First-principles data

[DFT (PBEsol)] ordered Ge0.875Si0.125 [P3m1, no. 156]: lattice constant a = 3.977 Å, lattice constant c = 13.05 Å, density = 4.981 g/cm³, mean distance to the nearest neighbour = 2.434 Å
[DFT (PBE)] AuNa2 [I4/mcm, no. 140]: energy of formation = -0.28 eV per atom
[r2SCAN meta-GGA] GeSi7C8 [P3m1], -1% uniaxial strain along [0001]: mean electron mass = 0.35 electron masses
[DFT (PBEsol)] cubic CsPbBr3 [Pm-3m], +4.5% shear strain between [110] and [001]: calculated smallest direct gap = 1.376 eV
[DFT (PBE)] In4P3N [P-43m, no. 215], (001) plane strained biaxially by -1.6%: density = 5.073 g/cm³, mean distance to the nearest neighbour = 2.369 Å, shortest distance from In to its first shell of neighbours = 2.263 Å, longest distance from In to its first shell of neighbours = 2.547 Å, strain normal to the (001) plane = 1.743 %
[DFT (PBEsol)] indium monosulfide, sheet: calculated band gap = 1.91 eV
[DFT-LDA] In2GaAlO6 [Cm]: mean electron mass = 0.21 electron masses
[DFT (PBE)] Al2AgTi [P4/mmm, no. 123]: elastic constant C13 = 84.22 GPa, elastic constant C33 = 149.9 GPa, elastic constant C44 = 73.94 GPa, Poisson's ratio (Hill average) = 0.270, longitudinal speed of sound in a polycrystal = 5.916 km/s, transverse speed of sound in a polycrystal = 3.321 km/s
[DFT (PBE)] FeB [Pnma]: density of states within about 0.2 eV of the Fermi level = 0.772 states/eV per atom, spin polarisation near the Fermi level = -76.04 %, largest spin moment on one atom = 1.185 μB [lab value: ordered moment = 1.1 μB (for Fe, 4 K, magnetisation)]
[DFT (PBE)] ordered Si0.5Sn0.5 [P3m1, no. 156], (0001) plane strained biaxially by -1.5%: calculated band gap = 0.22 eV
[PET-MAD-S 1.6 (machine-learned potential)] Mg2PI [P3m1]: elastic constant C44 = 8.72 GPa, Poisson's ratio (Hill average) = 0.306
[PBE+D3(BJ)] CdSn2CuO4 [Pmm2], at 6 GPa: volume = 14.1 Å³ per atom
[r2SCAN meta-GGA] maricite sodium manganese phosphate, (100) plane strained biaxially by -1% (remark: not the ground state; doubtful): hole mass (harmonic mean over directions) = 5.500 m_e
[PET-OMat-S (machine-learned potential)] ordered Sb2S1.5Te1.5 [Immm, no. 71]: lowest optical phonon at the zone centre (negative if imaginary) = -100.9 cm⁻¹
[SCAN] elpasolite CLLB: calculated band gap = 4.50 eV
[HSE06@PBE] ordered Sn1.5Ge0.5SiN4 [Pm, no. 6], (001) plane strained biaxially by +2.4%: calculated smallest direct gap = 2.423 eV
[LAK] ordered Ta0.5Nb0.5As [Imm2, no. 44]: calculated band gap = 0.00 eV
[SevenNet-0 (machine-learned potential)] wurtzite gallium nitride, at 2.5 gigapascals: lowest optical phonon at the zone centre (negative if imaginary) = 134.0 cm⁻¹
[MACE-MPA-0 (machine-learned potential)] ordered Ge0.5Si0.5O2 [Cmmm, no. 65], +2.4% [001] uniaxial strain, lateral dimensions fixed (remark: without LO-TO splitting): top optical phonon = 835 cm⁻¹
[LDA (VWN)] tantalum phosphide [P-6m2, no. 187], (11-20) plane strained biaxially by -2.25%: density of states within about 0.2 eV of the Fermi level = 0.171 states/eV per atom, mean Fermi velocity = 4.113 10⁵ m/s
[DFT (PBEsol)] AgNi3Li3O8 [R-3m, no. 166], (0001) plane strained biaxially by +2%: net moment = 0.20 μB per atom
[DFT (PBEsol)] ordered Cs0.5Rb0.5SnCl3 [P4/mmm, no. 123], at 1 gigapascals: volume = 32.0 Å³ per atom
[DFT (PBE)] cubic Laves phase Zn2Hf: lowest optical phonon at the zone centre (negative if imaginary) = 88.43 cm⁻¹
[PET-OMAD-S (machine-learned potential)] InMo3S3 [P63/m, no. 176]: lowest optical phonon at the zone centre (negative if imaginary) = 43.17 cm⁻¹
[PET-OMat-S+D3(BJ) (machine-learned potential)] CdSnTe2 [R3m, no. 160]: volume = 34.8 Å³ per atom
[PET-OMat-S (machine-learned potential)] schreibersite (triiron phosphide), -1% [001] uniaxial strain: volume = 11.1 Å³ per atom
[PET-OMat-S (machine-learned potential)] MoW2O9 [Cmmm, no. 65]: volume = 15.5 Å³ per atom
[PBE0@PBE] K3NbO8 [I-42m], +2.4% biaxial strain in the (100) plane: calculated band gap = 5.88 eV
[DFT (PBEsol)] ordered Cd1.5Zn1.5P2 [P-42m, no. 111] (remark: doubtful: it includes the strain energy of another functional's geometry): energy of formation = 0.10 eV per atom
[DFT (PBE)] ordered In0.5Al1.5O3 [Cm, no. 8] (remark: without LO-TO splitting): top optical phonon = 781 cm⁻¹
[DFT (PBEsol)] PtCoFe2 [Cmcm, no. 63], +1.5% [010]/[100] shear strain: density of states within about 0.2 eV of the Fermi level = 0.822 states/eV per atom, spin polarisation near the Fermi level = -52.72 %, largest spin moment on one atom = 2.672 μB, energy relative to the unstrained cell = 0.908 meV/atom, shear stress = 1.642 GPa
[MACE-MPA-0 (machine-learned potential)] ordered Sn0.5Si0.5O2 [P21, no. 4], +2.4% [100] uniaxial strain: volume = 16.0 Å³ per atom